Calculated properties

compound	symmetry	system	method	volume [Å^3/atom]	experiment
hexagonal close-packed Ru	-	at p = 3 GPa	r2SCAN	13.4	Ru (P63/mmc) at ambient pressure: volume = 13.55 Å³/atom (diffraction)
fcc Pd	-	-	r2SCAN	15.1	volume = 14.71 Å³/atom (diffraction)
CuAgBr2	P4/mmm	-	PET-OMAD-S (machine-learned potential)	20.9	-
Al3BN2P2	P-4m2	+0.8% uniaxial strain along [001]	r2SCAN	12.9	-
LiBiSe2	R-3m	-	vdW-DF-C09	23.7	-
TaNb2	I4/mmm	-	PBE	18.1	-
cubic ZnS	-	-	PET-OMat-S (machine-learned potential)	20.2	volume = 19.09 Å³/atom (diffraction)
half-Heusler LiMgP	F-43m	-	rSCAN	17.7	-